First-principles data

Q: What does HSE06 give for BaSrBiScO6 (space group I-4)?
A: The calculated energy gap is 3.5 eV.

Q: What does G0W0 with spin-orbit coupling give for ThGeS₄ (space group I4₁/a)?
A: The calculated energy gap is 1.8 eV.

Q: What does r²SCANh give for Cu₁₆CdGa₁₅Se₁₆S₁₅At (space group P1)?
A: The calculated energy gap is 1.5 eV.

Task: estimate the HSE06 result for Sr₂NiO₃ (space group Immm).
Answer: calculated energy gap 2.8 eV

Q: What does GW (G0W0@r²SCAN) give for Mg7H12F2 (space group P21/c) (start: r²SCAN)?
A: The calculated energy gap is 7.2 eV.

Task: estimate the G0W0 with spin-orbit coupling result for BaSr₂Ca₂Si₂N₆ (space group C2/c).
Answer: calculated energy gap 3.1 eV

Q: What does HSE06 give for La₂InAlO₆ (space group P2₁/c)?
A: The calculated energy gap is 5.7 eV.

Q: What does HSE06 with spin-orbit coupling give for BaMg2Bi2 (space group P-3m1)?
A: The calculated energy gap is 0.4 eV.

Q: What does r²SCAN give for Ti8Al2SbN4 (space group Pmm2) (no spin)?
A: The calculated energy gap is 0.0 eV.

Task: estimate the HSE06 result for YSbO3 (space group R-3).
Answer: calculated energy gap 4.4 eV

Q: What does HSE06 give for Lu₂CrO₆ (space group I4̄2m)?
A: The calculated energy gap is 3.5 eV.

Task: estimate the PBEsol result for Na₂TiAs₂ (space group Ibam).
Answer: calculated energy gap 0.2 eV

Task: estimate the HSE06 result for In₄TiSe₄S₄ (space group R3m).
Answer: calculated energy gap 1.3 eV

Q: What does DD-r²SCANH with spin-orbit coupling give for LiZnSiPN4 (space group I-4)?
A: The calculated energy gap is 5.7 eV.

Q: What does DD-RSH-CAM give for MgBe₃S₄ (space group Pmn2₁)?
A: The calculated energy gap is 5.7 eV.

Q: What does PBEsol give for Zr19TiSnSb12N3 (space group P312)?
A: The calculated energy gap is 0.0 eV.

Q: What does HSE06 give for Ag₈InAl₆MoF₃₂ (space group P1̄)?
A: The calculated energy gap is 2.5 eV.

Task: estimate the HSE06 result for Ba2ThSn2P4 (space group P-3m1).
Answer: calculated energy gap 0.3 eV

Q: What does r²SCANh give for Sc₂Te₃ (space group R3̄m)?
A: The calculated energy gap is 1.3 eV.

Task: estimate the HSE06 result for SnIr₂Te₂S (space group P2₁).
Answer: calculated energy gap 0.9 eV

Measurements on BiPO4 (P21/m) find an optical gap of 4.2 eV (from a Tauc plot for an indirect gap, at an unstated temperature, by diffuse reflectance, on a powder).
Q: What does HSE06 give for high-temperature monoclinic BiPO₄?
A: The calculated energy gap is 5.2 eV.

Task: estimate the PBEsol result for Ba₂Sc₈Ni₇Sb₈S₂ (space group P4̄m2).
Answer: calculated energy gap 0.0 eV

Q: What does r²SCAN+rVV10 give for Sr₈Ni₁₁Rh (space group P3̄m1)?
A: The calculated energy gap is 0.0 eV.

Q: What does HSE06 give for AgHgVO4 (space group P21/c)?
A: The calculated energy gap is 2.5 eV.